{"compound": "PdNi", "space_group": "P-6m2", "system": "-1.5% biaxial strain in the (10-10) plane", "method": "MEAM (force field)", "V/N [Å³/atom]": 13}
{"compound": "NbAs₂", "space_group": "I4/mmm, tetragonal", "method": "PBE", "V/N [Å³/atom]": 17, "expt.": "NbAs2 (C2/m): volume = 18.01 Å³/atom (295 K, diffraction)"}